Computed values

With GGA-PBEsol, we obtain for Ti3ZrNb2N6 in P3m1 a calculated energy band gap of 0.00 eV.

Calculations on Pb$_{2}$HfTiO$_{6}$ (lead hafnium titanium oxide) in #25 with HSE yield a calculated energy band gap of 3.62 eV.

With vdW-DF-cx, we obtain for TiO2 in P42/nmc a calculated energy band gap of 2.40 eV. As measured, TiO2 (phase not stated) has a band gap of 3.1 eV (approximate).

Calculations on Cd$_{2}$Zn$_{3}$S$_{3}$Se$_{2}$ in #160 (biaxially strained by -0.8% in the (0001) plane) with DFT-LDA yield a calculated energy band gap of 1.02 eV.

Calculations on Sc$_{4}$InBAs$_{6}$ in #156 with r2SCAN+rVV10 yield a calculated energy band gap of 0.22 eV.

Calculations on VReSTe$_{3}$ in #156 (at a pressure of 2 GPa) with PBE+D3(BJ) yield a calculated energy band gap of 0.00 eV.

Calculations on wurtzite MgO in P63mc with GW (G₀W₀@PBEsol) yield a calculated energy band gap of 5.69 eV. In experiments on MgO (rock-salt, Fm-3m), the band gap is 7.8 eV (approximate).

With HSE, we obtain for α-BiB3O6 in C2 (-2.4% uniaxial strain along [001], other dimensions held) a calculated energy band gap of 5.28 eV. In the lab, unstrained BiB3O6 (C2) shows a band gap of 4.55 eV (single crystal).

Calculations on zinc-blende cadmium monosulfide in #216 with HSE yield a calculated energy band gap of 2.14 eV. As measured, it has a band gap of 2.53 eV (zincblende).

With HSE06@PBE, we obtain for BaSrF$_{2}$Cl$_{2}$ in #74 (+1.5% strain along the [001] axis, no transverse cell relaxation) a calculated energy band gap of 7.10 eV.

With GGA-PBEsol, we obtain for LiAlH4 in P-43m a calculated energy band gap of 3.62 eV.

With WC, we obtain for HfWTe$_{4}$ (hafnium tungsten telluride) in #10 a calculated energy band gap of 0.00 eV.

With DFT-LDA, we obtain for ordered W$_{0.75}$Mo$_{0.25}$ in #221 a calculated energy band gap of 0.00 eV.

With DFT-LDA, we obtain for half-Heusler ScNiBi in #216 (biaxially strained by -2.4% in the (001) plane) a calculated energy band gap of 0.16 eV.

Calculations on ScAlBN3 in P3m1 with GW (G₀W₀@PBE) yield a calculated energy band gap of 3.90 eV.

Calculations on L12 Ni$_{3}$Pd in #221 with GGA-PBEsol yield a calculated energy band gap of 0.00 eV.

Calculations on Na$_{2}$TaNbO$_{6}$ (sodium tantalum niobium oxide) in #123 (-4.5% (001) biaxial strain, out-of-plane dimension fixed) with PBE0@PBE yield a calculated energy band gap of 4.47 eV.

Calculations on rubidium chloride in #194 with PBE+D3(BJ) yield a calculated energy band gap of 4.56 eV. When RbCl (Fm-3m) is measured, the band gap is 8.3 eV.

Calculations on Zr$_{4}$O$_{7}$Te in #25 (+2.4% [010] uniaxial strain) with r2SCAN+rVV10 yield a calculated energy band gap of 0.00 eV.

Calculations on D022 niobium trialuminide in #139 (under +1.5% shear between [110] and [001]) with r²SCAN yield a calculated energy band gap of 0.00 eV. Measurements on unstrained NbAl3 (phase not stated) find a band gap of 0 eV (metallic, no gap).

With HSE06+D3(BJ), we obtain for NaBiS2 in Fdd2 a calculated energy band gap of 1.75 eV. As measured, NaBiS2 (alloy, Fm-3m) has a band gap of 1.4 eV (nanostructure, optical absorption).

Calculations on TaSbO$_{5}$ in #107 with B3LYP yield a calculated energy band gap of 3.99 eV.

With mBJ, we obtain for ScAlGa$_{2}$N$_{4}$ (scandium aluminum gallium nitride) in #160 (+1.6% (0001) biaxial strain, out-of-plane dimension fixed) a calculated energy band gap of 2.34 eV.

Calculations on ordered Cd$_{0.5}$Zn$_{0.5}$S in #160 (-0.8% [0001] uniaxial strain) with r²SCAN yield a calculated energy band gap of 1.85 eV.

Calculations on CSi$_{2}$N$_{4}$ in #11 (+1% [010] uniaxial strain) with HSE06@PBE yield a calculated energy band gap of 3.43 eV.

With PBE0, we obtain for tetragonal lead(II) titanate in #99 (+0.8% [001] uniaxial strain) a calculated energy band gap of 3.95 eV.

Calculations on Zr2Ge2TeO in P4mm (at 10 GPa) with GGA-PBEsol yield a calculated energy band gap of 0.00 eV.

Calculations on NiAu$_{4}$ intermetallic in #229 with r²SCAN yield a calculated energy band gap of 0.00 eV.

With HSE, we obtain for Sn2GeTe3S2Se in P3m1 (on the lattice of Sn2PtTe3S2Se) a calculated energy band gap of 0.00 eV.

Calculations on a two-dimensional crystal of ordered HfS$_{1.5}$Se$_{0.5}$ with HSE06@PBE yield a calculated energy band gap of 1.86 eV.

Calculations on Hf2VN3 in Immm (spins alternating (110) planes) with r²SCAN yield a calculated energy band gap of 0.00 eV.

Calculations on Sc$_{2}$GaAl$_{2}$Sb$_{5}$ (scandium gallium aluminum antimonide) in #44 with HSE yield a calculated energy band gap of 1.30 eV.